Simulation summary

L21 MgNi2Sb was studied in LDA (remark: doubtful: differences from other cells or methods may come from unequal k-meshes, smearings or other settings), where its GH equals 50.19 GPa, its VRH-averaged elastic modulus E equals 134.6 GPa, its stiffness matrix element C11 equals 174.3 GPa, its stiffness matrix element C12 equals 124.8 GPa and its stiffness matrix element C44 equals 80.18 GPa.
AlBNP (space group No. 156) (uniaxial strain ε = +0.5% along [11-20]) was studied in PBEsol on HSE06 bands + SOC, where its μn (directional avg., T = 300 K) equals 340.9 cm2/V·s, its longitudinal electron mobility (parallel to stress, 300 K) equals 276.8 cm2/V·s, its average μe perpendicular to the stress direction at T = 300 K equals 372.9 cm2/V·s, its isotropically averaged hole mobility (T = 300 K) equals 214.4 cm2/V·s, its μp (∥ stress, 300 K) equals 206.4 cm2/V·s and its average hole mobility perpendicular to the stress at 300 K equals 218.3 cm2/V·s.
Measurements on SrS (Fm-3m) find a zone-centre TO phonon of 194 cm⁻¹ (NaCl type). NaCl-type SrS was studied in r²SCAN (remark: without LO-TO splitting), where its top zone-centre optical mode equals 185 cm⁻¹.
As measured, Hf (P63/mmc) has a volume of 22.38 Å³/atom (diffraction). Within PET-OMat-S (machine-learned potential), hcp Hf (space group No. 194) is found to have a volume of 22.4 Å^3/atom.
In experiments on RbH (Fm-3m), the volume is 27.50 Å³/atom (diffraction). B1 RbH was studied in LDA, where its volume equals 23.4 Å^3/atom.
In experiments on MgS (Fm-3m), the volume is 17.61 Å³/atom (diffraction). Within r²SCAN+D3(BJ), rock salt MgS (space group No. 225) is found to have a volume of 17.2 Å^3/atom.
Experiment gives unstrained ZnS (F-43m) a volume of 19.09 Å³/atom (diffraction). Within Stillinger-Weber (force field), zinc-blende ZnS (space group F-43m) (-1.6% uniaxial strain along [111]) is found to have a volume of 19.7 Å^3/atom.
Within r²SCAN, Pt2CuAl (space group No. 119) is found to have a formation energy from the elements of -0.58 eV/atom.
NbWMo2 (space group No. 225) was studied in GGA-PBE, where its density of states within about 0.2 eV of the Fermi energy equals 0.496 states/eV per atom.
In the lab, ZnSe (zincblende, F-43m) at ambient pressure shows a hole mass of 0.6 m_e (300 K). Within AM05, sphalerite ZnSe (at 0.5 GPa) is found to have a hole conductivity effective mass (directional harmonic mean) of 0.232 m_e.
Within r²SCAN, rutile SnO2 (space group No. 136) (-1.6% (001) biaxial strain) is found to have a hole conductivity effective mass (directional harmonic mean) of 1.378 m_e, an E_strain of 6.899 meV per atom and a mean in-plane normal stress in the tension-positive convention of -5.536 GPa.
In experiments on unstrained SnAs (Fm-3m), the resistivity is 50 μΩ cm (298 K). NaCl-type SnAs (+2% [001] uniaxial strain, lateral dimensions fixed) was studied in GGA-PBEsol, where its resistivity ρ at 300 K equals 8.9 μΩ cm.
Within GGA-PBEsol, Nb2TiC3 (space group P-3m1) is found to have a mass per unit volume of 7.003 g/cm^3, an average nearest-neighbor distance of 2.194 Å, an a of 3.115 Å, a length of lattice vector c of 7.609 Å and a Nb-site bond length averaged over the 6 nearest neighbours of 2.213 Å.
As measured, NiTe (P63/mmc) has a volume of 18.45 Å³/atom (diffraction). NiAs-type NiTe (space group No. 194) was studied in r²SCAN, where its volume equals 18.3 Å^3/atom.
Within r²SCAN+D4, CsAuBr3 (space group I4/mmm) (on the lattice of CsAuI3) is found to have an electron effective mass of 0.43 m_e.
W2TaC3 (space group No. 187) was studied in SevenNet-0 (machine-learned potential), where its GH equals 121.0 GPa, its VRH-averaged elastic modulus E equals 323.8 GPa, its stiffness matrix element C11 equals 462.2 GPa, its stiffness matrix element C12 equals 252.9 GPa, its stiffness matrix element C13 equals 234.0 GPa and its stiffness matrix element C33 equals 667.7 GPa.